Simulation summary

Task: estimate the DFT-PBEsol result for Ge1 Si3 (space group P3m1, no. 156) (-3% isotropic strain within the (0001) plane).
Answer: elastic constant C44 45.15 GPa, energy relative to the unstrained cell 26.28 meV/atom, mean in-plane stress, positive in tension -7.114 GPa, Poisson's ratio (Hill average) 0.260, longitudinal speed of sound in a polycrystal 7.502 km/s and transverse speed of sound in a polycrystal 4.270 km/s

Task: estimate the DFT-PBEsol result for As1 In2 P1 (space group P-4m2, no. 115).
Answer: elastic constant C44 38.21 GPa, Poisson's ratio (Hill average) 0.296, Vickers hardness (empirical estimate) 4.339 GPa, longitudinal speed of sound in a polycrystal 4.362 km/s, transverse speed of sound in a polycrystal 2.348 km/s and elastic Debye temperature 261.0 K

Q: What does DFT-PBEsol give for Al1 Ru2 W1 (space group Fm-3m, no. 225)?
A: The elastic constant C44 is 127.7 GPa and the Poisson's ratio (Hill average) is 0.404.

Task: estimate the PET-OMat-S (machine-learned potential) result for N1 Nb1 Ta1 (space group P3m1, no. 156).
Answer: elastic constant C44 72.86 GPa, Poisson's ratio (Hill average) 0.337, longitudinal speed of sound in a polycrystal 5.490 km/s, transverse speed of sound in a polycrystal 2.724 km/s and elastic Debye temperature 380.1 K

Q: What does PET-OMAD-S (machine-learned potential) give for Al1 Ga3 P4 (space group P-4m2, no. 115)?
A: The elastic constant C44 is 57.18 GPa, the Poisson's ratio (Hill average) is 0.266, the Vickers hardness (empirical estimate) is 6.647 GPa, the longitudinal speed of sound in a polycrystal is 6.108 km/s, the transverse speed of sound in a polycrystal is 3.449 km/s and the elastic Debye temperature is 419.4 K.

Q: What does PET-OMat-S (machine-learned potential) give for MgCuP (space group P63/mmc)?
A: The elastic constant C44 is 14.50 GPa, the Poisson's ratio (Hill average) is 0.360, the longitudinal speed of sound in a polycrystal is 5.444 km/s, the transverse speed of sound in a polycrystal is 2.548 km/s and the elastic Debye temperature is 341.4 K.

As measured, Ag (Fm-3m) has a C44 of 46.1 GPa (A1, single crystal, 298 K, adiabatic), a plasma energy of 9.1 eV (Drude, interband term separate), a Poisson's ratio of 0.37 (fcc), a longitudinal speed of sound of 3.6 km/s (isotropic) and a transverse speed of sound of 1590 m/s (from measured elastic properties).
Task: estimate the DFT-r2SCAN result for fcc silver.
Answer: elastic constant C44 45.21 GPa, Drude plasma energy (mean over directions) 9.342 eV, resistivity times mean free path, ρλ (mean over directions) 8.495 10⁻¹⁶ Ω m², Poisson's ratio (Hill average) 0.369, longitudinal speed of sound in a polycrystal 3.712 km/s and transverse speed of sound in a polycrystal 1.689 km/s

Task: estimate the DFT-PBEsol result for Au2 Sn1 Y1 (space group Fm-3m, no. 225).
Answer: elastic constant C44 38.50 GPa and Poisson's ratio (Hill average) 0.417

Q: What does AM05 give for B2 ScRu (space group Pm-3m)?
A: The elastic constant C44 is 48.41 GPa, the Drude plasma energy (mean over directions) is 7.543 eV, the resistivity times mean free path, ρλ (mean over directions) is 6.212 10⁻¹⁶ Ω m², the Poisson's ratio (Hill average) is 0.336, the longitudinal speed of sound in a polycrystal is 5.508 km/s and the transverse speed of sound in a polycrystal is 2.740 km/s.

When PbNb2O6 (Amm2) is measured, the longitudinal speed of sound is 2.75 km/s (ceramic, thickness direction of transducer element).
Task: estimate the PET-MAD-S 1.6 (machine-learned potential) result for lead metaniobate (space group P-31m, no. 162).
Answer: elastic constant C44 36.32 GPa, Poisson's ratio (Hill average) 0.319, longitudinal speed of sound in a polycrystal 5.012 km/s, transverse speed of sound in a polycrystal 2.586 km/s and elastic Debye temperature 353.1 K

Q: What does PET-OMAD-S (machine-learned potential) give for BeMgZnTe3 (space group P3m1)?
A: The elastic constant C44 is 15.76 GPa, the Poisson's ratio (Hill average) is 0.309, the longitudinal speed of sound in a polycrystal is 3.861 km/s, the transverse speed of sound in a polycrystal is 2.030 km/s and the elastic Debye temperature is 223.5 K.

Task: estimate the DFT-PBEsol result for zircon-type lutetium orthovanadate.
Answer: elastic constant C44 46.51 GPa, Poisson's ratio (Hill average) 0.334, longitudinal speed of sound in a polycrystal 5.905 km/s, transverse speed of sound in a polycrystal 2.946 km/s and elastic Debye temperature 421.9 K

Q: What does DFT-PBEsol give for Al1 Cu1 Mo1 W1 (space group F-43m, no. 216)?
A: The elastic constant C44 is 101.2 GPa, the Drude plasma energy (mean over directions) is 5.434 eV, the resistivity times mean free path, ρλ (mean over directions) is 9.220 10⁻¹⁶ Ω m² and the Poisson's ratio (Hill average) is 0.399.

Q: What does PET-OMAD-S (machine-learned potential) give for As4 Ga1 In3 (space group P-4m2, no. 115)?
A: The elastic constant C44 is 34.56 GPa, the Poisson's ratio (Hill average) is 0.294, the Vickers hardness (empirical estimate) is 3.867 GPa, the longitudinal speed of sound in a polycrystal is 3.985 km/s, the transverse speed of sound in a polycrystal is 2.154 km/s and the elastic Debye temperature is 239.0 K.

As measured, WP (Pnma) has a Debye temperature of 472 K (single crystal, calorimetric, low-temperature specific heat).
Q: What does PET-OMAD-S (machine-learned potential) give for tungsten phosphide (space group P-6m2, no. 187)?
A: The elastic constant C44 is 188.4 GPa, the Poisson's ratio (Hill average) is 0.282, the longitudinal speed of sound in a polycrystal is 5.723 km/s, the transverse speed of sound in a polycrystal is 3.153 km/s and the elastic Debye temperature is 431.6 K.

Task: estimate the PET-OMAD-S (machine-learned potential) result for matlockite (PbFCl) (space group P4/nmm, no. 129).
Answer: elastic constant C44 18.93 GPa, Poisson's ratio (Hill average) 0.338, longitudinal speed of sound in a polycrystal 3.316 km/s, transverse speed of sound in a polycrystal 1.639 km/s and elastic Debye temperature 202.3 K